Computed values

LDA gives ordered In$_{0.5}$Ga$_{0.25}$Al$_{0.25}$Sb (Pmm2) (+1% [010] uniaxial strain) (remark: doubtful: the gap is so narrow that the bands may be crossed or inverted) a calculated minimum direct band gap of 0.079 eV.
MACE-MPA-0 (machine-learned potential) gives Ta2WMoSi8 (Cmm2) (-1% biaxial strain in the (100) plane) a strain-induced change in total energy of 5.411 meV per atom and a mean biaxial stress (tension positive) of -6.346 GPa.
PBE predicts that orthorhombic ZnGeN$_2$ ((001) plane strained biaxially by +0.5%) has a longest N–X distance (X = first-shell neighbor) of 2.074 Å and an ε$_⊥$ (normal to the (001) plane) of -0.240 %.
GLLB-SC predicts that ordered W$_{0.5}$Mo$_{0.5}$SSe (P3m1) (at 0.5 GPa) has a calculated band gap of 1.10 eV. In the lab, W0.5Mo0.5SSe (alloy, P63/mmc) shows an optical gap of 1.74 eV (nanostructure, UV-Vis absorbance).
MACE-MPA-0 (machine-learned potential) gives pyrochlore AgTaO3 (Fd-3m) (-2.4% biaxial strain in the (110) plane) a strain-induced change in total energy of 12.38 meV per atom and a mean biaxial stress (tension positive) of -5.647 GPa.
PBEsol predicts that MgHgZnTe$_3$ (Imm2) (+1% [010] uniaxial strain) has an average volume per atom of 31.9 Å³/atom.
PBEsol gives Ba$_2$SrTi$_3$O$_9$ (Amm2) ((001) plane strained biaxially by -0.8%) (remark: doubtful) a m$_h$* (harmonic average over directions) of 1.169 m₀.
PBE gives Ga$_6$Al$_2$NAs$_7$ (P3m1) (remark: doubtful: it includes the strain energy of another functional's geometry) a ΔH$_f$ of -0.29 eV atom⁻¹.
HSE06 gives Sc2Ge2Te5 (P-3m1) a calculated minimum direct band gap of 1.130 eV.
PBE predicts that Pb2Si6CGe7 (P3m1) (remark: doubtful: it includes the strain energy of another functional's geometry) has a ΔH$_f$ of 0.34 eV atom⁻¹.
LDA predicts that Sn$_2$GeC (Pm) has a DOS within ~0.4 eV of E$_F$ of 0.308 states/eV per atom.
MACE-MPA-0 (machine-learned potential) predicts that L12 NiPt$_3$ ((110) plane strained biaxially by -2.4%) has a strain-induced change in total energy of 17.51 meV per atom and a mean biaxial stress (tension positive) of -7.670 GPa.
PBEsol predicts that Cu2GaVSe4 (I-4) has a largest local magnetic moment (spin contribution) of 1.844 μB.
HSE06@PBE gives ordered W$_{0.5}$Mo$_{0.5}$S$_{0.75}$Te$_{1.25}$ (Pm) ([100] axis strained by +1.5%, remaining dimensions unchanged) a calculated minimum direct band gap of 1.284 eV.
PBEsol predicts that Cs$_2$PdBr$_4$ (P4/mmm) has a minimum optical phonon frequency ω$_{min}$ at the Γ point (imaginary modes negative) of 49.62 cm-1, a mean high-frequency relative permittivity of 3.000 and a directionally averaged long-wavelength refractive index of 1.732.
MACE-MPA-0 (machine-learned potential) gives CdMn4S5 (R-3m) (+0.75% biaxial strain in the (0001) plane) an average volume per atom of 18.1 Å³/atom.
SevenNet-0 (machine-learned potential) gives Sb$_2$Se$_2$Te (R-3m) (remark: doubtful: it includes the strain energy of another functional's geometry) a ΔH$_f$ of -0.20 eV atom⁻¹.
PBEsol predicts that CdHgS2 (P-4m2) (+6.75% shear strain between [110] and [001]) has a mean nearest-neighbour (NN) spacing of 2.528 Å, a distance from cadmium to the closest atom in its first coordination shell of 2.523 Å and a longest Cd–X distance (X = first-shell neighbor) of 2.538 Å.
SevenNet-l3i5 (machine-learned potential) predicts that CdPbO3 (R32) has a G$_H$ of 36.50 GPa, an E$_{Hill}$ of 98.85 GPa, an elastic tensor component C$_{11}$ of 181.5 GPa, an elastic tensor component C$_{12}$ of 110.3 GPa, an elastic tensor component C$_{13}$ of 77.99 GPa and an elastic tensor component C$_{33}$ of 141.1 GPa.
r2SCAN predicts that D022 VAl$_3$ (remark: without LO-TO splitting) has an ω$_{max}$(Γ) of 401 cm-1.
rVV10 gives SnZnO2 (P4mm) an electron effective mass m* of 0.34 m₀.
r2SCAN gives ordered Sn$_{1.5}$Ge$_{1.5}$N$_4$ (P-6) an electron effective mass m* of 0.18 m₀.
rev-vdW-DF2 gives Pb$_3$Ta$_3$C$_4$Ge$_2$ (P3m1) an average volume per atom of 19.7 Å³/atom.
HSE06@PBE gives monoclinic YNbO$_4$ (+0.75% [001] uniaxial strain) a calculated minimum direct band gap of 5.776 eV. In experiments on unstrained YNbO4 (C2/c), the optical gap is 4.3 eV (luminescence excitation spectrum).